We ran PET-OMat-S+D3(BJ) (machine-learned potential) on Al$_{5}$Sb$_{3}$Te$_{3}$ in Pmm2 (+1% isotropic strain within the (001) plane) and found that its ΔE vs. the undeformed cell is 1.242 meV per atom and its avg. in-plane stress (+ = tension) is 0.645 GPa.
We ran rev-vdW-DF2 on SnTaNbTe6 in Cm (remark: doubtful) and found that its density of states within about 0.2 eV of the Fermi energy is 0.423 states/eV per atom.
We ran r2SCAN on CoCuAl in I4mm (ε = +1.5% along [100], all other strain components zero) and found that its density of states within about 0.2 eV of the Fermi energy is 0.435 states/eV per atom and its Fermi velocity averaged over the Fermi surface is 4.343 10⁵ m/s.
When UO3 in P6/mmm is calculated with r2SCAN+rVV10, the atomic volume is 13 Å³/atom. As measured, UO3 (Pm-3m) has a volume of 17.82 Å³/atom (diffraction).